Computed values

Q: What does HSE give for MgRbSb (P4/nmm, #129)?
A: The calculated smallest direct band-gap energy Eg,dir is 1.70 eV.

Task: estimate the vdW-DF-cx result for ErITe (Pmmn, #59).
Answer: mass density 6.44 g/cm³ and energy relative to the most stable decomposition products 8 meV atom⁻¹

Q: What does GGA-PBEsol give for LuZrTcZn (P4mm)?
A: The bulk resistivity at room temperature is 22.3 μΩ·cm.

Task: estimate the PBEsol, for the best-conducting or the mean polarisation result for MgSi₃Sr (I4mm, #107) (wavelength: 300, thickness: 10).
Answer: lowest plasmon energy for the electric field along the most conductive direction or averaged over directions 13.25 eV

Q: What does r²SCAN give for GaPt₄SiZn (P4/mmm, #123)?
A: The r2SCAN resistivity of a square wire of width 8 nm at 300 K is 12.6 μΩ·cm.

Q: What does r²SCAN give for NdO₄Pa (I4₁/amd, #141)?
A: The formation energy from the elements is -3.93 eV/atom.

Task: estimate the r²SCAN, of the electrons alone result for VFeP (F-43m).
Answer: refr. index 4.888 and birefringence δ 0.000

Task: estimate the r²SCAN result for AuLiS (Cmcm, #63).
Answer: static dielectric constant ε0 9.0

Task: estimate the HSE result for half-Heusler NiSbSc.
Answer: calculated smallest direct band-gap energy Eg,dir 1.55 eV

Task: estimate the rev-vdW-DF2 result for BrSe₃Y₂ (C2/m, #12).
Answer: calculated electronic band gap 1.07 eV

Q: What does r²SCAN+rVV10 give for BrMg₃NO (R3m, #160)?
A: The calculated Kane energy parameter of the lowest vertical band-to-band transition is 2.28 eV and the calculated offset of the absorption edge above Eg is 0.11 eV.

Q: What does r²SCAN give for GeO₄Tl₄ (I4₁/a, #88)?
A: The average volume per atom is 23.1 Å3/atom.

Task: estimate the r²SCAN+rVV10 result for CsHg2Cl5 (P31m).
Answer: min ω_opt(Γ) -3 cm⁻¹ and max. Gamma-point phonon frequency (incl. LO/TO splitting) 303 cm⁻¹

Q: What does r²SCAN give for C₂N₄NaY (R-3m, #166)?
A: The average volume per atom is 14.3 Å3/atom.

Task: estimate the r²SCAN result for AsGeNb (P4/nmm, #129).
Answer: formation energy from the elements -0.51 eV/atom

Experimentally, FTl (Pma2) has a volume of 21.63 Å³/atom (diffraction).
Q: What does optB86b-vdW give for FTl (P2₁3, #198)?
A: The average volume per atom is 21.4 Å3/atom.

Q: What does r²SCAN give for La2RhGe3 (P-6m2)?
A: The net spin moment is 0.00 Bohr magnetons per atom.

Q: What does GGA-PBEsol give for Au₂BaH₂ (P-6m2, #187)?
A: The square-wire resistivity ρ (w = 8 nm, T = 300 K) is 49.3 μΩ·cm.

Q: What does r²SCAN give for CeCuMgNi₃ (R3m, #160) (remark: the magnetic order is undecided)?
A: The net spin moment is 0.05 Bohr magnetons per atom.

Task: estimate the GGA-PBEsol result for Dy2Rh2CuBi2 (P-4m2).
Answer: mass density 11.60 g/cm³ and total DOS at the Fermi energy 0.62 per eV per atom

Task: estimate the r²SCAN+rVV10 result for AgNaO₂ (Pnma, #62).
Answer: net spin moment 0.00 Bohr magnetons per atom

Task: estimate the r²SCAN+rVV10 result for S₃SbTl₃ (R3m, #160).
Answer: energy relative to the most stable decomposition products -8 meV atom⁻¹

Task: estimate the GGA-PBEsol result for Hg2SnF6 (P-1).
Answer: formation energy from the elements -1.91 eV/atom

Q: What does r²SCAN+D4 give for I₃RhTe₆ (R-3c, #167)?
A: The minimum energy spacing between the highest and second-highest valence bands near the band edge is 0.00 eV, the mh* along the lightest direction is 0.30 m0, the hole effective mass in the heaviest direction is 1.03 m0, the VB1–VB2 splitting at the VBM is 0.35 eV, the abs(Ec↑ − Ec↓) is 0.00 eV and the heavier-carrier mean m* is 0.57 m0.

Q: What does r²SCAN with spin-orbit coupling give for CuOPTh (P4/nmm, #129)?
A: The r2SCAN+SOC band gap is 0.00 eV and the r2SCAN topological gap is 0.00 eV.

Q: What does r²SCAN+rVV10 give for parapierrotite (S₈Sb₅Tl)?
A: The net spin moment is 0.00 Bohr magnetons per atom.

Q: What does r²SCAN give for As₃GeHf₂ (P-4m2, #115)?
A: The formation energy from the elements is -0.79 eV/atom.

Q: What does r²SCAN+rVV10 give for BrIPb (Pnma, #62)?
A: The electron effective mass for density of states calculations is 1.71 m0, the lightest principal electron mass is 0.52 m0, the maximum directional electron effective mass is 1.01 m0, the energy separation to the next conduction band at the CBM is 0.02 eV, the valence-band DOS effective mass is 5.23 m0 and the mh* along the lightest direction is 1.21 m0.

Task: estimate the r²SCAN+rVV10 result for B₃O₆Y (C2/c, #15).
Answer: average volume per atom 9.5 Å3/atom

Q: What does r²SCAN, from the optical spectrum give for Co₃ScZr₂ (P-3m1, #164)?
A: The ωp,intra is 4.48 eV.

Q: What does GGA-PBEsol give for Hf₃NiTe₂Zr₃ (P-62m, #189)?
A: The square-wire resistivity ρ (w = 8 nm, T = 300 K) is 17.5 μΩ·cm.

Q: What does r²SCAN give for BiMoO₆Y (Pca2₁, #29)?
A: The net spin moment is 0.00 Bohr magnetons per atom.